First-principles data

1. Sc2InS (space group R-3m, No. 166): DFT (r2SCAN) net moment 0.00 μB/atom
2. LiBiO3 (space group Pccn): hybrid DFT (HSE06) energy of formation -1.17 eV/atom
3. WBAs(010) surface (space group Cmcm, No. 63): DFT (r2SCAN) work function 4.59 eV
4. CsLi2Bi (space group R-3m, No. 166): r2SCAN+rVV10 volume 33.1 Å³/atom
5. Sc5ZrC4(100) surface (space group C2/m, No. 12): DFT (r2SCAN) surface energy 1.12 J/m2
6. PbLaS (space group Pmmn): HSE06 with spin-orbit coupling narrowing of HSE06's band gap by spin-orbit coupling 0.00 eV
7. GaNb4S8 (space group R3m): hybrid DFT (HSE06) calculated least direct gap 0.77 eV
8. Cs2Sb2TeSe3 (space group P-1, No. 2): hybrid DFT (HSE06) calculated band gap 1.97 eV
9. Mg3RuW4O16 (space group P2/c): r2SCAN+U energy of formation -2.36 eV/atom
10. MnB4 (space group Pnnm, No. 58): DFT (r2SCAN) density 4.53 g/cm³, energy above competing phases -34 meV/atom, cohesive energy 5.83 eV/atom, states at Fermi level 0.05 per eV per atom; vs experimental value: MnB4 (C2/m): density 4.45 g/cm³ (X-ray density)
11. Sb4(AsN2)(N3)11 (space group P1), no spin: r2SCAN+rVV10 volume 14.8 Å³/atom
12. K2Dy2Cu4Sc2S9 (space group C2/m, No. 12): DFT (r2SCAN) bulk modulus 65 GPa
13. TlCo2PtO6(001) surface (space group Cmcm, No. 63): DFT (r2SCAN) work function 4.81 eV
14. CsSb (space group P212121, No. 19): r2SCAN+rVV10 volume 46.4 Å³/atom; vs experimental value: volume 46.16 Å³/atom (diffraction)
15. InAl3P4 (space group P63mc, No. 186), phosphorus-site silicon: r2SCAN, against HSE06's band edges defect's deepest level, from the nearer band edge 0.52 eV, dopant acceptor level above the valence-band top 0.52 eV
16. KBa2NbO4(O2) (space group C2/c): DFT (r2SCAN) density 4.38 g/cm³, cohesive energy 5.43 eV/atom
17. Na3LiMg(SO4)3 (space group Ia-3, No. 206): DFT (r2SCAN) (remark: with most of the surface rearranged) flatness of the equilibrium shape 1, elongation of the equilibrium shape 1
18. CsHf5Ta2N8 (space group P-6m2, No. 187): DFT (r2SCAN) shear modulus 117 GPa, Young's modulus 296 GPa
19. Li2UMo2O10 (space group P-1, No. 2): DFT (r2SCAN) volume 15.2 Å³/atom; vs experimental value: volume 15.17 Å³/atom (diffraction)
20. LaAuAl3 (space group I4mm): DFT (r2SCAN) bulk modulus 92 GPa
21. SiP2O7NH3(11-20) surface (space group P3, No. 143): r2SCAN+rVV10 surface energy 0.99 J/m2
22. MoSeS (space group P3m1), neutral Mo vacancy, Mo-rich: r2SCAN+rVV10 defect formation energy 6.30 eV
23. Ti2Cu2O (space group P-3m1, No. 164): DFT (r2SCAN) bulk modulus 153 GPa
24. AgScSCl2 (space group P21/m): derived from HSE06, and from the study of doping limits (r2SCAN+rVV10, against HSE06's band edges) span between the two doping limits 0.83 eV